Computed values

Calculations on CaYScO4 in Pnma, No. 62 with r2SCAN yield a net magnetization of 0.0 μ_B/atom.

Calculations on Nb5Tc4Ir in P4/mmm with r2SCAN yield a modulus of rigidity (G) of 100 GPa and an elastic modulus of 265 GPa.

With r2SCAN, we obtain for a (0001)-oriented surface of indium monoselenide in P-3m1, No. 164 an ionization energy of 5.9 eV.

Calculations on tantalum monoxide in P-62m, No. 189 with r2SCAN yield a mean atomic volume of 12 A^3/atom. Measurements on TaO (Fm-3m) find a volume of 10.81 Å³/atom (diffraction).

Calculations on the (10-10) surface of HfTi2N3 in P63/mmc with r2SCAN yield a H adsorption energy (r2SCAN) of -0.99 eV.

Calculations on Ba2PdH4 in Pnma, No. 62 with r²SCAN+rVV10 yield an E_f of -0.6 eV per atom.

Calculations on the (100) surface of MgNiIr5CdB2 in Cmmm with r2SCAN yield a specific surface energy of 2.2 J m⁻².

Calculations on Cr16H in P-4m2, No. 115 (spin-unpolarized) with r2SCAN yield a mean atomic volume of 11 A^3/atom.

Calculations on CaYSbTe in P4/mmm with r2SCAN yield a ρ_calc of 5.07 g cm⁻³, a signed distance to the hull of all other phases (positive above) of 55 meV/atom, a cohesive energy per atom of 4.36 eV per atom and a N(EF) of 0.01 per eV per atom.

Calculations on Ni3InSn4Sb in P3m1, No. 156 with r2SCAN yield a ρ_calc of 7.30 g cm⁻³, a signed distance to the hull of all other phases (positive above) of 148 meV/atom, a cohesive energy per atom of 3.57 eV per atom and a N(EF) of 0.35 per eV per atom.

With r2SCAN, we obtain for Sr2ZrMoO6 in P21/c, No. 14 a maximum local magnetic moment of 0.98 Bohr magnetons, a saturation magnetisation μ_0M_s of 0.00 T and a ferromagnetic stabilization energy relative to the lowest competing magnetic order of -16 meV per magnetic atom.

With r2SCAN, we obtain for CsLi17Nb18O36 in Pm, No. 6 a mean atomic volume of 10 A^3/atom.

With r2SCAN, we obtain for Ti3Si in Cmcm, No. 63 (spin-unpolarized) a ρ_calc of 4.61 g cm⁻³, a cohesive energy per atom of 5.15 eV per atom and a N(EF) of 0.814 per eV per atom.

Calculations on ScAl3C3 in P63/mmc, No. 194 with r2SCAN yield a mean atomic volume of 12 A^3/atom. As measured, it has a volume of 11.68 Å³/atom (diffraction).

Calculations on Mn11CoP23N in P1, No. 1 with r2SCAN yield a computed energy band gap of 0.0 eV.

Calculations on WSeS in Pnnm with HSE06 yield a computed minimum direct energy gap of 2.02 eV and a computed band gap with SOC of 1.63 eV. Experimentally, WSeS (P3m1) has an optical gap of 1.89 eV (film, 1 layer, 4 K, reflectance contrast and photoluminescence). Experimentally, WSeS (alloy, P63/mmc) has an optical gap of 1.77 eV (1 layer, micro-photoluminescence peak).

Calculations on Sc2TaGaC2 in P63/mmc with r2SCAN yield a modulus of rigidity (G) of 103 GPa and an elastic modulus of 249 GPa.

With r2SCAN, we obtain for Ti5Si2Sb2 in Cmce, No. 64 a mean atomic volume of 17 A^3/atom.

With r2SCAN, we obtain for the (010) surface of RbSrAu3 in Cmcm a specific surface energy of 0.1 J m⁻².

Calculations on RuRh5Pd4Al8Ge2 in I-4m2, No. 119 with r2SCAN yield a mean atomic volume of 15 A^3/atom.

With r²SCAN, against HSE06's band edges, we obtain for Li on Mg's site in Mg4CdTe5 in I-4 an acceptor transition level of the dopant relative to the valence-band maximum of 0.65 eV and a min(ET − EV, EC − ET) for the deepest defect level of 0.65 eV.

Calculations on MgAlSiN3 in Cc, No. 9 with r2SCAN yield a modulus of rigidity (G) of 120 GPa and an elastic modulus of 299 GPa.

With r2SCAN, we obtain for Ba3LaRu2Ta2O12 in Pn-3m, No. 224 a ΔE = E(FM) − E(lowest order, noncollinear included) of 0.0 meV per magnetic atom.

With r2SCAN, we obtain for WReO6 in Fm-3m, No. 225 a bulk modulus B0 of 261 GPa.

With r²SCAN+U, we obtain for VBO4 in P-43n, No. 218 a ρ_calc of 1.99 g cm⁻³ and a signed distance to the hull of all other phases (positive above) of 33 meV/atom.

Calculations on the (100) surface of NiGaSn in Cmce (no spin) with r2SCAN yield a specific surface energy of 0.8 J m⁻².

With r2SCAN, we obtain for Ru8Al4Ge3Si3 in P4mm, No. 99 an E_f of -0.6 eV per atom.

With r²SCAN+rVV10, against HSE06's band edges, we obtain for bismuth-site lead in Bi2MgCdZnBr12 in P312, No. 149 an energy of the defect's acceptor level (E_VBM = 0) of 1.27 eV, a min(ET − EV, EC − ET) for the deepest defect level of 1.27 eV, an acceptor-related photoluminescence band maximum ħω_max of 1.88 eV and a classical capture barrier of 1.56 eV.

With r2SCAN, we obtain for Lu3AlN in Pm-3m, No. 221 a modulus of rigidity (G) of 83 GPa and an elastic modulus of 198 GPa.

Calculations on Pb3ZrO8 in P2/c with HSE06 yield a mean atomic volume of 13 A^3/atom.

With r2SCAN, we obtain for a (001)-oriented surface of Ir10Cu2Au18Be10Al5 in I4/m, No. 87 (slab: large) a H adsorption energy (r2SCAN) of -0.18 eV, an O adsorption energy (r2SCAN) of 1.53 eV and a r2SCAN adsorption energy of H relative to that of O of -1.71 eV.

Calculations on the (10-1) surface of Cs2RbAl2AsSe3 in P21/m with r²SCAN+rVV10 yield an electron affinity at the semilocal level of 0.62 eV and an ionization energy (IE) calculated with a semilocal XC functional of 2.77 eV.